{"formula": "zinc-blende boron arsenide", "case": "+2.4% [111] uniaxial strain", "xc": "PBEsol", "softest optical mode frequency at q = 0 (negative if unstable) [1/cm]": 661.4, "directionally averaged lattice thermal conductivity κ_L at 300 K [W m⁻¹ K⁻¹]": 1119, "in-plane (⊥ c) lattice thermal conductivity at 300 K [W m⁻¹ K⁻¹]": 1132, "c-axis component of the lattice thermal conductivity tensor at 300 K [W m⁻¹ K⁻¹]": 1092, "isotopically pure lattice thermal conductivity κ_pure at 300 K, averaged over x, y and z [W m⁻¹ K⁻¹]": 1281, "measured": "unstrained BAs (F-43m): thermal conductivity 2400 W/(m K) (295 K, nanosecond TDTR with no transducer), thermal conductivity 1200 W/(m K) (300 K); unstrained BAs (zincblende, F-43m): thermal conductivity 1160 W/(m K) (single crystal, 298 K, natural boron, highest of many spots, time-domain thermoreflectance)"}
{"formula": "GaBAs₂", "sg": "R3m", "case": "+3% [0001] uniaxial strain", "xc": "PET-OMat-S (machine-learned potential)", "strain energy [meV per atom]": 8.582, "σ (uniaxial, tension positive) [GPa]": 4.960}
{"formula": "AgAl", "sg": "P-6m2", "xc": "PBE", "V/N [Å³/atom]": 17.0, "measured": "AgAl (R-3m): volume 17.18 Å³/atom (diffraction)"}
{"formula": "B1 lanthanum phosphide", "xc": "PBEsol", "polycrystalline longitudinal elastic wave velocity v_l [km/s]": 5.148, "v_t (polycrystal) [km/s]": 2.968, "elastic-constant Debye temperature T_D [K]": 328.3}
{"formula": "antifluorite lithium selenide", "sg": "Fm-3m", "xc": "r2SCAN", "ΔE_f [eV/atom]": -1.43, "measured": "formation enthalpy -434.1 kJ/mol, or -1.4997 eV/atom (298.15 K)"}
{"formula": "rutile MgF2", "sg": "P42/mnm", "case": "at 6 GPa", "xc": "PBE+D3(BJ)", "hole conductivity effective mass (directional harmonic mean) [m₀]": 2.845}
{"formula": "HfTaTi₂N₄", "sg": "I-4m2", "xc": "PBEsol", "density of states within about 0.2 eV of the Fermi energy [states/eV per atom]": 0.410, "modulus of rigidity (Hill average) [GPa]": 182.4, "Young's modulus (Voigt–Reuss–Hill average) [GPa]": 456.6, "single-crystal elastic constant C11 [GPa]": 689.5, "single-crystal elastic constant C12 [GPa]": 114.5, "single-crystal elastic constant C13 [GPa]": 122.1}
{"formula": "LiBSnO₄", "sg": "I-4", "xc": "PET-OMat-S (machine-learned potential)", "single-crystal elastic constant C44 [GPa]": 47.54, "Voigt-Reuss-Hill Poisson ratio ν_VRH": 0.272, "polycrystalline longitudinal elastic wave velocity v_l [km/s]": 5.659, "v_t (polycrystal) [km/s]": 3.168, "elastic-constant Debye temperature T_D [K]": 464.9}